Calculations on In3GaP4 (Amm2) with DFT (PBEsol) (remark: without LO-TO splitting) yield a highest-frequency Γ mode without LO–TO splitting of 339 cm⁻¹.
With DFT (PBEsol), we obtain for Cu2Ga3Sn (Cmmm) (remark: without LO-TO splitting) a highest-frequency Γ mode without LO–TO splitting of 173 cm⁻¹.
With SevenNet-l3i5 (machine-learned potential), we obtain for MgGeO3 (R32) (remark: without LO-TO splitting) a highest-frequency Γ mode without LO–TO splitting of 685 cm⁻¹. Measurements on MgGeO3 (R-3) find a highest zone-centre phonon of 722 cm⁻¹ (powder, Raman and infrared spectroscopy).
Calculations on W3InO9 (P6mm) with PET-OMat-S (machine-learned potential) (remark: without LO-TO splitting) yield a highest-frequency Γ mode without LO–TO splitting of 644 cm⁻¹.
Calculations on Al3Mo2Cu (P4/mmm) with HSE06 hybrid DFT (remark: without LO-TO splitting) yield a highest-frequency Γ mode without LO–TO splitting of 368 cm⁻¹.
Calculations on VRh (Pmma) with PET-OMat-S (machine-learned potential) (remark: without LO-TO splitting) yield a highest-frequency Γ mode without LO–TO splitting of 229 cm⁻¹.
Calculations on CaLiBi (P4/nmm) with DFT (PBEsol) (remark: without LO-TO splitting) yield a highest-frequency Γ mode without LO–TO splitting of 356 cm⁻¹.
With r2SCAN meta-GGA, we obtain for TiAu2In (P4/mmm) (remark: without LO-TO splitting) a highest-frequency Γ mode without LO–TO splitting of 221 cm⁻¹.
With DFT (PBEsol), we obtain for BaCoCu2 (R-3m) (remark: without LO-TO splitting) a highest-frequency Γ mode without LO–TO splitting of 249 cm⁻¹.
Calculations on Co4Fe (R-3m) with MACE-MPA-0 (machine-learned potential) (remark: without LO-TO splitting) yield a highest-frequency Γ mode without LO–TO splitting of 222 cm⁻¹.
With MACE-MPA-0 (machine-learned potential), we obtain for K2OsO2F4 (C2/m) (remark: without LO-TO splitting) a highest-frequency Γ mode without LO–TO splitting of 973 cm⁻¹.
Calculations on Na2InH5 (P4/mmm) with DFT-LDA (remark: without LO-TO splitting) yield a highest-frequency Γ mode without LO–TO splitting of 1780 cm⁻¹.
Calculations on Lu8Fe2InGa5 (I4/mmm) with DFT (PBEsol) (remark: without LO-TO splitting) yield a highest-frequency Γ mode without LO–TO splitting of 185 cm⁻¹.
Calculations on Sr2ZrPbO6 (P21/c) with SevenNet-0 (machine-learned potential) (remark: without LO-TO splitting) yield a highest-frequency Γ mode without LO–TO splitting of 663 cm⁻¹.
With MACE-MPA-0 (machine-learned potential), we obtain for Mg6S5Se (C2/m) (remark: without LO-TO splitting) a highest-frequency Γ mode without LO–TO splitting of 329 cm⁻¹.
Calculations on LiHfIrSn (F-43m) with HSE06 hybrid DFT (remark: without LO-TO splitting) yield a highest-frequency Γ mode without LO–TO splitting of 390 cm⁻¹.
With PET-OMat-S (machine-learned potential), we obtain for Co2SbO6 (P-31m) (remark: without LO-TO splitting) a highest-frequency Γ mode without LO–TO splitting of 647 cm⁻¹.
Calculations on La2ZnPtO6 (R-3) with MACE-MPA-0 (machine-learned potential) (remark: without LO-TO splitting) yield a highest-frequency Γ mode without LO–TO splitting of 591 cm⁻¹.
Calculations on Ca2TaZrO6 (R3) with MACE-MPA-0 (machine-learned potential) (remark: without LO-TO splitting) yield a highest-frequency Γ mode without LO–TO splitting of 612 cm⁻¹.
Calculations on HgZn3STe3 (R3m) with Stillinger-Weber (force field) (remark: without LO-TO splitting) yield a highest-frequency Γ mode without LO–TO splitting of 398 cm⁻¹.
With optB88-vdW, we obtain for Nb2CSe2 (R-3m) (started as R-3m) (remark: without LO-TO splitting) a highest-frequency Γ mode without LO–TO splitting of 552 cm⁻¹.
With MACE-MPA-0 (machine-learned potential), we obtain for Ta3W3Ru2 (Immm) (remark: without LO-TO splitting) a highest-frequency Γ mode without LO–TO splitting of 168 cm⁻¹.
Calculations on WTaSi4C6 (P3m1) with SevenNet-0 (machine-learned potential) (remark: without LO-TO splitting) yield a highest-frequency Γ mode without LO–TO splitting of 814 cm⁻¹.
Calculations on FeCu2Au (R-3m) with EAM (force field) (remark: without LO-TO splitting) yield a highest-frequency Γ mode without LO–TO splitting of 246 cm⁻¹.